{"compound": "PbFeU6O16", "space_group": "Fm-3m, no. 225", "method": "r2SCAN+U+rVV10", "volumetric mass density [g cm⁻³]": 10.51, "E_hull (compound itself excluded from the hull) [meV/atom]": 29, "density of states at the Fermi energy [per eV per atom]": 0.40}
{"compound": "Cs2NaI", "space_group": "R-3m, no. 166", "method": "DFT-PBE", "volumetric mass density [g cm⁻³]": 2.43, "E_hull (compound itself excluded from the hull) [meV/atom]": 74, "cohesive energy Ec [eV per atom]": 1.67, "density of states at the Fermi energy [per eV per atom]": 0.25}
{"compound": "CaVF5", "space_group": "C2/c", "method": "DFT-PBE", "magnetic moment per atom [μB/atom]": 0.00}
{"compound": "manganese molybdate (MnMoO4)", "space_group": "F-43m, no. 216", "method": "DFT-PBE", "average volume per atom [Å3/atom]": 27.1, "experiment": "MnMoO4 (C2/m): volume = 14.23 Å³/atom (diffraction)"}
{"compound": "antimony sulfoiodide (SbSI)", "space_group": "P2_1/m, no. 11", "method": "r2SCAN+D4", "magnetic moment per atom [μB/atom]": 0.00}
{"compound": "Ca2Ni3Mn2O12", "space_group": "C2/m, no. 12", "system": "element: Li", "method": "r2SCAN+U", "theoretical bandgap of the Li-filled structure [eV]": 1.18}
{"compound": "double perovskite barium lutetium tantalate", "method": "an optimally tuned hybrid (PBE-based)", "tuned SR EXX fraction [%]": 25.1, "WF spread Ω for the orbital used to tune the hybrid [Å²]": 1.45}
{"compound": "silver indium telluride (AgInTe2)", "space_group": "Ibam, no. 72", "method": "r2SCAN+rVV10", "average volume per atom [Å3/atom]": 31.2, "experiment": "AgInTe2 (I-42d): volume = 33.02 Å³/atom (diffraction)"}
{"compound": "rubidium hexachlorotechnetate(IV) (Rb2TcCl6)", "space_group": "Fm-3m, no. 225", "method": "r2SCAN+rVV10", "highest magnetic moment on any atom [Bohr magnetons]": 2.07, "saturation magnetization [T]": 0.00, "lowest energy among non-FM spin configurations, referenced to FM [meV per magnetic atom]": -10}
{"compound": "TaNbC2", "space_group": "Fd-3m, no. 227", "method": "DFT-r2SCAN", "theoretical VBM–CBM gap [eV]": 0.00}
{"compound": "PbMnO3", "space_group": "R-3m", "method": "r2SCAN+U", "theoretical minimum direct band gap [eV]": 1.79}
{"compound": "Mg2SeS", "space_group": "I-42d, no. 122", "method": "DFT-PBE", "volumetric mass density [g cm⁻³]": 2.66, "E_hull (compound itself excluded from the hull) [meV/atom]": 14, "cohesive energy Ec [eV per atom]": 3.51}
{"compound": "K2NiH4", "space_group": "I4/mmm, no. 139", "method": "DFT-r2SCAN", "magnetic moment per atom [μB/atom]": 0.00}
{"compound": "Sc2ZnIn", "space_group": "Fm-3m", "method": "DFT-r2SCAN", "volumetric mass density [g cm⁻³]": 5.48, "E_hull (compound itself excluded from the hull) [meV/atom]": 23, "cohesive energy Ec [eV per atom]": 3.44, "density of states at the Fermi energy [per eV per atom]": 0.76}
{"compound": "K2SnAs2S6", "space_group": "P-3, no. 147", "method": "an optimally tuned hybrid (PBE-based, with a spin-orbit correction)", "theoretical Eg^dir − Eg (optimally tuned hybrid) [eV]": 0.29}
{"compound": "Ti3CuN", "space_group": "Cmcm, no. 63", "method": "DFT-PBEsol", "theoretical VBM–CBM gap [eV]": 0.00}
{"compound": "K2CuFeI6", "space_group": "P21/c", "method": "r2SCAN+rVV10", "highest magnetic moment on any atom [Bohr magnetons]": 3.75, "saturation magnetization [T]": 0.00, "lowest energy among non-FM spin configurations, referenced to FM [meV per magnetic atom]": -79}
{"compound": "LiFeVO4", "space_group": "Imma", "method": "DFT-r2SCAN", "volumetric mass density [g cm⁻³]": 4.21, "E_hull (compound itself excluded from the hull) [meV/atom]": 37, "cohesive energy Ec [eV per atom]": 5.42, "density of states at the Fermi energy [per eV per atom]": 0.35}
{"compound": "calcium hydride iodide (CaHI)", "space_group": "P4/nmm, no. 129", "method": "r2SCAN+rVV10", "average volume per atom [Å3/atom]": 23.5, "experiment": "volume = 24.70 Å³/atom (diffraction)"}
{"compound": "iron(II) chromate (FeCrO4)", "space_group": "I-4, no. 82", "method": "r2SCAN+U", "magnetic moment per atom [μB/atom]": 0.67}
{"compound": "antimony trifluoride (SbF3)", "space_group": "P4_2/mnm, no. 136", "method": "r2SCAN+D4", "volumetric mass density [g cm⁻³]": 4.50, "experiment": "SbF3 (orthorhombic, Ama2): density = 4.379 g/cm³ (294 K)"}
{"compound": "TiTa2Tc", "space_group": "P4mm, no. 99", "method": "r2SCAN+rVV10", "average volume per atom [Å3/atom]": 16.5}
{"compound": "Re4P", "space_group": "P63/mmc", "method": "DFT-PBE", "magnetic moment per atom [μB/atom]": 0.00}
{"compound": "GaAl(PO4)2", "space_group": "C2, no. 5", "system": "temperature: 800", "method": "PET-MAD, by classical dynamics at 300 K", "linear thermal expansivity at 300 K by molecular dynamics using a universal machine-learned force field [10⁻⁶/K]": 26.4}
{"compound": "Ti2TcO6", "space_group": "P-31m", "method": "r2SCAN+U", "average volume per atom [Å3/atom]": 10.4}
{"compound": "cobalt trifluoride (CoF3)", "space_group": "C2/c, no. 15", "method": "a study of an altermagnet's splitting in HSE06 (with r2SCAN's k-mesh correction)", "average altermagnetic spin splitting (HSE06) [eV]": 0.055}
{"compound": "YTiO3", "space_group": "R3c, no. 161", "method": "DFT-r2SCAN", "average volume per atom [Å3/atom]": 11.9, "experiment": "YTiO3 (Pnma): volume = 11.47 Å³/atom (127 K, diffraction)"}
{"compound": "La2Mg3Bi4", "space_group": "P-3m1, no. 164", "method": "r2SCAN+rVV10", "average volume per atom [Å3/atom]": 33.1}
{"compound": "RbK2O(NO2)", "space_group": "I4cm", "method": "DFT-r2SCAN", "volumetric mass density [g cm⁻³]": 2.63, "E_hull (compound itself excluded from the hull) [meV/atom]": 32, "cohesive energy Ec [eV per atom]": 3.30}
{"compound": "antiperovskite Ca3GeN", "method": "r2SCAN+rVV10", "highest magnetic moment on any atom [Bohr magnetons]": 0.29, "saturation magnetization [T]": 0.06, "abs((N_↑ − N_↓)/(N_↑ + N_↓)) at EF [%]": 44, "lowest energy among non-FM spin configurations, referenced to FM [meV per magnetic atom]": 2}
{"compound": "SnCl2", "space_group": "Pnma", "method": "DFT-PBE", "theoretical VBM–CBM gap [eV]": 3.13, "experiment": "band gap = 3.9 eV"}
{"compound": "potassium hexafluoroprotactinate(V) (KPaF6)", "space_group": "P-31c, no. 163", "method": "DFT-r2SCAN", "theoretical VBM–CBM gap [eV]": 5.01}